DFT-HSE06 run on AgF3 (silver trifluoride) (space group Pnma, no. 62), (100) slab, 8.6 Å thin film finished: E_vac − E_VBM = 9.5 eV
DFT (LDA) run on lithium iron lead oxide (LiFePb2O6), (010)-cut slab, ~8 Å thick, indexed on the ordered crystal's axes, outermost Pb replaced by Sn finished: magnetic moment per atom = 0.4 Bohr magnetons per atom
DFT-r2SCAN run on titanium manganese oxide (TiMnO4) (space group P2/c, no. 13) (remark: not the ground state) finished: m_e* = 1.02 m0
DFT-r2SCAN run on ZnO2 (zinc peroxide) (space group Fm-3m, no. 225) finished: calculated band gap = 0.0 eV [lab value: ZnO2 (Pa-3): band gap 4.6 eV (nanostructure, optical absorption)]
DFT-HSE06 run on NaP4N7 (space group C2/c), Sb substituting for P (site 1 of 2), 1 in 16 finished: a = 12.47 Å, lattice constant b = 8.595 Å, lattice constant c = 5.203 Å, mean dopant–neighbour distance over the 4 closest atoms = 1.931 Å, lattice volume change on a per-atom basis = 2.604 %
DFT (LDA) run on intermetallic Y4Pd3Cu (space group Pmm2, no. 25) finished: density of electronic states g(E) within roughly 0.4 eV on either side of the Fermi level = 0.685 states/eV per atom
PET-OMat-S (machine-learned potential) run on intermetallic PtPd2Ag3 (space group P-3m1, no. 164), neutral silver vacancy, 36-atom cell, μ_i = μ_i(pure element) finished: E_form = 1.2 eV
DFT-r2SCAN run on beryllium zinc sulfide (BeZnS2) (space group Pna21, no. 33), (100) slab, 15.5 Å thin film finished: E_vac − E_VBM = 6.5 eV
DFT-r2SCAN run on intermetallic PtNi2CuAl4(110) (space group P4mm, no. 99), 4.1 Å thin film finished: mean distance to the closest neighbouring atom = 2.469 Å, slab thickness d between the centres of the outermost atoms = 2.249 Å, separation of the closest pair of atoms = 2.405 Å
MACE-MPA-0 (machine-learned potential) run on SnS (space group I4/m) finished: formation enthalpy = -0.4 eV per atom [lab value: SnS (Pnma): formation enthalpy -100 kJ/mol (298 K)]
r2SCAN+rVV10 run on Co2V2O7 (cobalt pyrovanadate) (space group C2/m, no. 12), (110) slab, 9.8 Å thin film finished: calculated band gap = 1.3 eV
DFT-r2SCAN run on intermetallic Zr3Co2Cu3 (space group P31m, no. 157), neutral carbon at an interstitial site, 24-atom supercell finished: density of electronic states g(E) within roughly 0.4 eV on either side of the Fermi level = 0.694 states/eV per atom
SevenNet-0+D3(BJ) (machine-learned potential) run on SrMgBiI (space group R-3m) finished: formation enthalpy = -1.1 eV per atom
DFT-HSE06 run on Pb7 Se1 Te6 (space group I4/mmm, no. 139), neutral lead antisite on the tellurium site (site 2 of 3), 28-atom cell, μ_i = μ_i(pure element) (remark: doubtful: it includes the strain energy of another functional's geometry) finished: E_form = 1.9 eV
DFT-PBEsol run on intermetallic La6Co2Pd (space group P-31m, no. 162) (remark: without LO-TO splitting) finished: highest-frequency Γ mode without LO–TO splitting = 152 1/cm
DFT-HSE06 run on cesium copper carbide (CsCuC2) (space group P42/mmc, no. 131), substitutional nitrogen impurity at the carbon site, on 1 of 16 sublattice sites (remark: doubtful) finished: net spin magnetization integrated over the cell = 0.250 μ_B, max. atomic spin moment m_s = 0.022 μ_B
DFT-HSE06 run on indium gallium phosphide (In5Ga3P8) (space group Cm, no. 8), substitutional zinc impurity at the indium site (site 3 of 5), on 1 of 15 sublattice sites (remark: doubtful: differences from other cells or methods may come from unequal k-meshes, smearings or other settings) finished: calculated largest eigenvalue gap in the neighborhood of the Fermi level = 1.350 eV
DFT-r2SCAN run on ilmenite nickel(II) titanate, substitutional hafnium impurity at the nickel site, on 1 of 8 sublattice sites (remark: not the ground state) finished: net spin magnetization integrated over the cell = 12 μ_B, max. atomic spin moment m_s = 1.604 μ_B
DFT-HSE06 run on As1 F1 Hf1 O4 (space group C2/m, no. 12), substitutional selenium impurity at the oxygen site (site 1 of 3), on 1 of 16 sublattice sites finished: calculated largest eigenvalue gap in the neighborhood of the Fermi level = 4.388 eV, calculated HOMO-LUMO gap = 4.388 eV
r2SCAN+SOC run on In3Ga3P2Sb4 (space group Cm), Pb substituting for In (site 1 of 3), 1 in 9 finished: density of electronic states g(E) within roughly 0.4 eV on either side of the Fermi level = 0.134 states/eV per atom
DFT-r2SCAN run on N1 Np2 Sb1 (space group R-3m, no. 166), substitutional carbon impurity at the nitrogen site, doped with 25% carbon finished: density of electronic states g(E) within roughly 0.4 eV on either side of the Fermi level = 1.150 states/eV per atom, degree of spin polarisation around E_F = 52.81 %, net spin magnetization integrated over the cell = 29.21 μ_B, max. atomic spin moment m_s = 3.593 μ_B
DFT-PBEsol run on intermetallic MgPtSn(10-10) (space group P-62m, no. 189), 10.7 Å thin film finished: calculated band gap = 0.0 eV
MACE-MPA-0 (machine-learned potential) run on intermetallic NbNi7 (space group P-6m2, no. 187), substitutional gold impurity at the nickel site (site 3 of 3), on 1 of 21 sublattice sites finished: substitutional energy = 0.6 eV
GW (G₀W₀@r2SCAN) run on Sr2SiO4 (space group Fddd), (010) surface, 7.6 Å film finished: calculated min. direct gap = 4.880 eV